When Mg$_2$ZrGeO$_6$ [R3] is calculated with DFT (PBE), the second-order elastic constant C$_{33}$ is 231.6 GPa, the second-order elastic constant C$_{44}$ is 72.88 GPa, the ν$_{VRH}$ is 0.285, the longitudinal wave velocity of the polycrystalline aggregate is 7.261 km s⁻¹, the polycrystalline transverse sound velocity is 3.982 km s⁻¹ and the elastic Debye temperature θ$_D$ is 597.0 K.

We ran DFT (PBE) on HfWO4 [Pc] (-1.5% biaxial strain in the (100) plane) and found that its maximum distance from Hf to its first-shell neighbors is 2.581 angstrom and its lattice strain Δd/d$_0$ of the (100) planes is 1.476 %.

We ran revPBE on KAlSTe [Pmm2] and found that its mean atomic volume is 33.6 A^3/atom.

We ran LAK on Pt$_2$GeSi [Pmc2$_1$] (+0.75% uniaxial deformation along [010]) and found that its DOS within ~0.4 eV of E$_F$ is 0.226 states/eV per atom.

When Pt5CoSi2Ge [Pm] is calculated with DFT (PBEsol), the mean radius of the first coordination shell around the platinum site is 2.763 angstrom.

When Sr2PbNbO6 [P4/mmm] is calculated with WC (remark: without LO-TO splitting), the highest optical phonon frequency at Γ is 741 cm-1.

We ran rev-vdW-DF2 on Sn2Sb2O5 [P-3m1] and found that its ΔH$_f$ is -1.04 eV/atom.

When RbNb$_2$O$_5$ [Cmmm] (-2.25% biaxial (001) strain at constant perpendicular cell length) is calculated with PET-MAD-S 1.6 (machine-learned potential), the strain-induced change in total energy is 17.10 meV per atom and the half-trace of the in-plane stress tensor (compression negative) is -10.05 GPa.

We ran GFN1-xTB (tight binding) on Si [C2/m] and found that its lowest optical phonon frequency at Γ (imaginary shown as negative) is 88.55 cm-1.

We ran BLYP on CdZn$_3$O$_4$ [Pm] (+3% (001) biaxial strain) and found that its strain-induced change in total energy is 11.97 meV per atom and its half-trace of the in-plane stress tensor (compression negative) is 4.596 GPa.

Experiment gives Al2Te3 (defect wurtzite) at ambient pressure a density of 4.5 g/cm³. When Al2Te3 [P61] (at 2 GPa) is calculated with DFT-LDA, the cell parameter a is 7.171 angstrom, the unit cell dimension c is 19.21 angstrom, the density is 5.087 g cm⁻³, the mean NN distance is 2.587 angstrom and the average distance from the Te site to its 3 nearest neighbors is 2.669 angstrom.

When Cu$_4$V$_3$Sn$_4$ [Immm] is calculated with DFT (PBE), the cell parameter a is 4.142 angstrom, the lattice parameter b is 7.060 angstrom and the unit cell dimension c is 13.40 angstrom.

When Sr$_2$Y$_2$CP$_2$ [P$\bar{6}$m2] is calculated with WC, the DOS within ~0.2 eV of E$_F$ is 0.203 states/eV per atom.

When Cs$_2$PbO$_3$ [Cmc2$_1$] (+2% axial strain along [001] at fixed cross-section) is calculated with DFT (PBE), the mean NN distance is 2.446 angstrom, the minimum distance from O to its nearest neighbors is 2.063 angstrom and the maximum distance from O to its first-shell neighbors is 2.239 angstrom.

When H$_2$HfWO$_6$ [R$\bar{3}$] is calculated with DFT (PBE), the lowest optical phonon frequency at Γ (imaginary shown as negative) is -1467 cm-1.

When BaPb3 [Pm-3m] is calculated with AM05 (remark: without LO-TO splitting), the highest optical phonon frequency at Γ is 114 cm-1.

We ran DFT (PBEsol) on CoNiGe$_2$ [Pmn2$_1$] (+2% (001) biaxial strain) and found that its calculated energy gap is 0.00 eV.

We ran PET-OMat-S (machine-learned potential) on Fe$_6$SnPb$_2$Si$_3$ [P3m1] and found that its second-order elastic constant C$_{44}$ is 49.57 GPa.

We ran PET-OMAD-S (machine-learned potential) on CdZn5O6 [Cm] (-1% uniaxial strain along [100]) and found that its strain-induced change in total energy is 0.401 meV per atom and its stress along the uniaxial loading direction (positive for tension) is -0.982 GPa.

When Pb$_2$ZrTiO$_6$ [P4/mmm] (at 2.5 GPa) is calculated with DFT-LDA, the calculated smallest valence-to-conduction band gap at the same k-point is 2.213 eV.

We ran PET-MAD-S 1.6+D3(BJ) (machine-learned potential) on In2SeS [P-6m2] (+3% biaxial strain in the (0001) plane) and found that its lowest optical phonon frequency at Γ (imaginary shown as negative) is 21.80 cm-1.

When Li$_2$VO$_3$ [Cc] (alternating spin-up and spin-down (100) planes) is calculated with DFT (r2SCAN), the magnetic moment is 0.00 μB/atom.

When Ni$_3$Ag$_3$Sn$_2$ [P$\bar{4}$m2] (-3% (110) biaxial strain) is calculated with PBEsol+SOC, the calculated energy gap is 0.00 eV.

We ran DFT-LDA on NbN [Fm$\bar{3}$m] and found that its DOS within ~0.2 eV of E$_F$ is 0.456 states/eV per atom and its average Fermi velocity is 8.705 10⁵ m/s.

When MgHfSb$_2$ [R$\bar{3}$m] is calculated with DFT-LDA, the DOS within ~0.2 eV of E$_F$ is 0.332 states/eV per atom and the average Fermi velocity is 5.986 10⁵ m/s.

When 2H-GeC (at 4.5 GPa) is calculated with DFT (PBEsol), the volumetric change is -2.274 %.

In experiments on Ga4GeO8 (C2/m), the volume is 10.84 Å³/atom (diffraction). When α-Ga$_4$GeO$_8$ is calculated with MACE-MPA-0 (machine-learned potential), the mean atomic volume is 11.3 A^3/atom.

When In2Ga2AlP5 [R3m] (-2.4% biaxial strain in the (0001) plane) is calculated with r²SCAN+rVV10, the direction-averaged hole mass m$_h$ (harmonic mean) is 0.304 m_e.

We ran DFT (PBEsol) on LiMgPdAu [F$\bar{4}$3m] and found that its ΔH$_f$ is -0.50 eV/atom.

Measurements on unstrained HfC (Fm-3m) find a C11 of 500 GPa. We ran DFT (PBE) on HfC [Fm-3m] (on the lattice of NbC) (remark: doubtful) and found that its second-order elastic constant C$_{11}$ is 785.8 GPa.

As measured, WSSe (P3m1) has an optical gap of 1.89 eV (film, 1 layer, 4 K, reflectance contrast and photoluminescence). We ran GW (G₀W₀@PBE) on WSSe [P-3m1] and found that its calculated energy gap is 1.09 eV.

We ran GLLB-SC on anti-K2NiF4-type Ca$_4$P$_2$O (+0.75% (110) biaxial strain) and found that its electron effective mass m* is 0.34 m_e.